Simulation summary

CGe$_2$Si$_5$ [I$\bar{4}$2m], applied [110]–[001] shear of +2.25% by PBEsol (remark: without LO-TO splitting) -> highest-frequency Γ mode without LO–TO splitting 670 cm^-1
Ga$_2$Au$_3$Sr [P6/mmm] by PET-OMAD-S (machine-learned potential) (remark: without LO-TO splitting) -> highest-frequency Γ mode without LO–TO splitting 189 cm^-1
ScYCS [P$\bar{6}$m2] by PET-OMAD-S (machine-learned potential) (remark: without LO-TO splitting) -> highest-frequency Γ mode without LO–TO splitting 552 cm^-1
Yb2ScInO [P4/mmm] by MACE-MPA-0 (machine-learned potential) (remark: without LO-TO splitting) -> highest-frequency Γ mode without LO–TO splitting 267 cm^-1
NiSi2 [Pnnm] by MACE-MPA-0 (machine-learned potential) (remark: without LO-TO splitting) -> highest-frequency Γ mode without LO–TO splitting 350 cm^-1
LiPtTi$_4$ [P4/mmm], -2.4% (110) biaxial strain, out-of-plane dimension fixed by r²SCAN (remark: without LO-TO splitting) -> highest-frequency Γ mode without LO–TO splitting 428 cm^-1
Cu$_2$P [Fm$\bar{3}$m] by r²SCAN (remark: without LO-TO splitting) -> highest-frequency Γ mode without LO–TO splitting 280 cm^-1
Li$_5$PTe [P4/mmm] by r²SCAN (remark: without LO-TO splitting) -> highest-frequency Γ mode without LO–TO splitting 444 cm^-1
Cu3N [Pm-3m] by SevenNet-l3i5 (machine-learned potential) (remark: without LO-TO splitting) -> highest-frequency Γ mode without LO–TO splitting 511 cm^-1 [measured: Cu3N (cubic anti-ReO3, Pm-3m): highest zone-centre phonon 629.1 cm⁻¹ (film, FTIR reflectivity and transmissivity)]
K5AuO2Se [P4/mmm], on the lattice of K5AuO2Te by MACE-MPA-0+D3(BJ) (machine-learned potential) (remark: without LO-TO splitting) -> highest-frequency Γ mode without LO–TO splitting 558 cm^-1
AlGaAsSb [P3m1], under an applied pressure of 4 GPa by r²SCAN (remark: without LO-TO splitting) -> highest-frequency Γ mode without LO–TO splitting 352 cm^-1
half-Heusler SnPtSc by r²SCAN (remark: without LO-TO splitting) -> highest-frequency Γ mode without LO–TO splitting 219 cm^-1
Ru$_2$TiWC$_4$ [Pmm2] by SevenNet-0 (machine-learned potential) (remark: without LO-TO splitting) -> highest-frequency Γ mode without LO–TO splitting 623 cm^-1
ZrVPb [I4/mmm] by r²SCAN (remark: without LO-TO splitting) -> highest-frequency Γ mode without LO–TO splitting 263 cm^-1
delta-SnAu, uniaxially strained by +1% along [0001] by BLYP (remark: without LO-TO splitting) -> highest-frequency Γ mode without LO–TO splitting 111 cm^-1
Rh$_2$Ta [Cmmm], biaxial ε$_∥$ = +0.8%, (001) plane by PET-OMAD-S (machine-learned potential) (remark: without LO-TO splitting) -> highest-frequency Γ mode without LO–TO splitting 225 cm^-1
GaIn$_3$N$_4$ [P3m1] by r²SCAN (remark: without LO-TO splitting) -> highest-frequency Γ mode without LO–TO splitting 670 cm^-1
Ga2Al3P4As [Imm2], at 8 GPa by PET-OMAD-S (machine-learned potential) (remark: without LO-TO splitting) -> highest-frequency Γ mode without LO–TO splitting 495 cm^-1
SnCdBa [P6$_3$/mmc] by HSE06 (remark: without LO-TO splitting) -> highest-frequency Γ mode without LO–TO splitting 152 cm^-1
LaAuO2 [R-3m], +1.5% biaxial strain in the (0001) plane, other dimensions held by MACE-MPA-0 (machine-learned potential) (remark: without LO-TO splitting) -> highest-frequency Γ mode without LO–TO splitting 576 cm^-1
Zr2TiRh [P4/mmm] by HSE06 (remark: without LO-TO splitting) -> highest-frequency Γ mode without LO–TO splitting 238 cm^-1
CdHg3Se4 [I-42m] by r²SCAN (remark: without LO-TO splitting) -> highest-frequency Γ mode without LO–TO splitting 182 cm^-1
Au$_5$MgAs [P4/mmm] by vdW-DF-C09 (remark: without LO-TO splitting) -> highest-frequency Γ mode without LO–TO splitting 241 cm^-1
MgBa$_2$O$_2$I$_2$ [I4/mmm] by r²SCAN (remark: without LO-TO splitting) -> highest-frequency Γ mode without LO–TO splitting 404 cm^-1